compound  symmetry  case  method  remark  result  experiment
BCaN3Sr2(1 1 0) slab  P4/mmm, no. 123  13.0 Å thick layer  r2SCAN+SOC  doubtful: it includes the strain energy of another functional's geometry  surface energy 0.55 J/m²  -
ordered Hg0.5Zn0.5S  -  (11-20) slab, approximately 8 Å thick, indexed in the unit cell of the ordered structure  PBEsol  -  computed band gap 1.40 eV  -
monoclinic AlNbO4  C2/m  Cd substituting for Nb, 1 in 6  PBEsol  -  net spin moment of the cell 1 μB; largest spin moment on one atom 0.915 μB  -
V5W11  P4/mmm  neutral V vacancy (site 1 of 3), 32-atom cell, V-rich  PET-OMAD-S (machine-learned potential)  -  defect formation energy 3.99 eV  -
Al3Ge2NiSr3  P-62m, no. 189  Sn_Al, 16.7% Sn doping  HISS  -  density of states within about 0.4 eV of the Fermi level 0.246 states/eV per atom  -
BaCa2LaNi  P4/mmm, no. 123  V_Ba^×, 30 atoms per supercell  BLYP  -  density of states within about 0.4 eV of the Fermi level 1.018 states/eV per atom  -
F5InZr  Cm, no. 8  -  PBEsol  doubtful  mean electron mass 2.63 electron masses  -
LiMgPd9W  I4/mmm, no. 139  -  HISS  -  volume 14.9 Å³ per atom  -
IrTa  Pmma, no. 51  -  r2SCAN  -  volume 15.8 Å³ per atom  volume 15.47 Å³/atom (diffraction)
Ba4BiOP(1 0 0) slab  I4mm, no. 107  10.2 Å thick layer  PBEsol  -  ionization potential 2.07 eV  -
AuPt2Sn6(10-10) slab  P-31m, no. 162  17.3 Å thick layer  LDA  -  work function 4.58 eV  -
VNi2Ge  -  (010) film, about 8 Å thick (on the ordered crystal's own axes), with Pd for the outermost Ni  PBEsol  -  work function 4.72 eV  -
Cl4MoOTl  -  P_O in a sheet, 1 out of 4  r2SCAN  -  ionization potential 6.62 eV  -
BaO4Sc2  Cmcm, no. 63  N_O (next to 3 Sc), 1 out of 24  PBEsol  -  net spin moment of the cell 1 μB; largest spin moment on one atom 0.608 μB  -
Au3Ag4In2  C2/m  -  LDA  -  density of states within about 0.2 eV of the Fermi level 0.299 states/eV per atom  -
Be2HgS4Zn(0 1 0) slab  Cm, no. 8  9.2 Å thick layer  r2SCAN-L  -  computed smallest direct gap 2.339 eV  -
V6Au  R-3  -  r2SCAN  -  computed band gap 0.00 eV  -
Y2AgSe  Cmcm  (001) surface, 4.1 Å film  HSE06  -  computed band gap 0.00 eV  -
In3Na4RhSe8  R-3m, no. 166  -  PET-OMat-S (machine-learned potential)  -  elastic constant C44 17.95 GPa; highest zone-centre vibration of the computed cell 208.5 cm⁻¹; energy of mixing from NaRhSe2 and NaInSe2 in the R-3m structure 13.11 meV/atom; Poisson's ratio (Hill average) 0.269; longitudinal speed of sound in a polycrystal 3.709 km/s; transverse speed of sound in a polycrystal 2.086 km/s  -
AlPt5(1 1 0) slab  P4/mmm, no. 123  3.9 Å thick layer  r2SCAN+SOC  doubtful: it includes the strain energy of another functional's geometry  surface energy 1.96 J/m²  -
Al2O7Rb2Sb2  P-3m1, no. 164  F_O (5-fold site), 1 out of 14  HSE06  doubtful: two programs disagree under PBEsol  largest spin moment on one atom 0.509 μB  -
GeNbTi(10-10) slab  P-62m, no. 189  17.8 Å thick layer  PBEsol  -  density of states within about 0.2 eV of the Fermi level 0.685 states/eV per atom  -
trivanadium tetrasulfide(0 1 0) slab  C2/m, no. 12  6.4 Å thick layer  r2SCAN  not the ground state  electron affinity 4.85 eV  -
Ru2AuAl3  P4/mmm  (110) surface, 6.5 Å film  PBEsol  -  work function 4.84 eV  -